First-principles data

| Crystal | Symmetry | System | experiment | Theory | Mean atomic volume [Å^3/atom] |
|---|---|---|---|---|---|
| orthorhombic CdSnPAs | I2_12_12_1 | -1% biaxial strain in the (100) plane | - | PET-OMAD-S (machine-learned potential) | 26.2 |
| monoclinic K2Li4LaAcAs4 | C2/m | +1% biaxial strain in the (001) plane | - | PBEsol | 25.0 |
| cubic intermetallic ScPdNi4 | F-43m | -3% uniaxial strain along [110] | - | HSE06 | 12.5 |
| trigonal Hf2ZrSeTe5 | P3m1 | at 2 GPa | - | HSE06+D3(BJ) | 26.0 |
| hexagonal ZrO | - | +1.6% uniaxial strain along [1-100] | unstrained ZrO (Fm-3m): volume = 12.33 Å³/atom (diffraction) | PET-MAD-S 1.6 (machine-learned potential) | 13.1 |
| trigonal InAl2N3 (indium aluminum nitride) | P3m1 | -3% uniaxial strain along [0001] | - | PBEsol+D3(BJ) | 11.8 |
| monoclinic intermetallic CaNi3ZnAl | P2/m | -1.5% uniaxial strain along [100] | - | r²SCAN+rVV10 | 14.5 |
| orthorhombic CaGe (calcium germanide) | Cmcm | +3% biaxial strain in the (001) plane | - | PBEsol+D3 | 24.7 |
| hexagonal NbB2 | - | - | - | rVV10 | 9.4 |
| α-PbO2-type GeO2 | - | -1.5% biaxial strain in the (001) plane | unstrained GeO2 (P42/mnm): volume = 9.22 Å³/atom (diffraction) | PBEsol | 9.1 |
| tetragonal Zn4SSe3 | I-42m | +1% uniaxial strain along [001] | - | LDA | 21.5 |
| tetragonal Y2AsN | P4/mmm | at 2.5 GPa | - | LDA | 18.4 |
| hexagonal Ca3SeC3 | P-6m2 | -2.25% uniaxial strain along [0001] | - | PBEsol | 18.2 |
| tetragonal GaAlN2 (gallium aluminum nitride) | P-4m2 | - | - | PBEsol | 10.9 |
| chalcopyrite InGaAs2 | - | - | - | HSE06 | 25.6 |
| trigonal Hf3S2Se3Te | P3m1 | -2.4% biaxial strain in the (0001) plane | - | HSE06+D3(BJ) | 22.7 |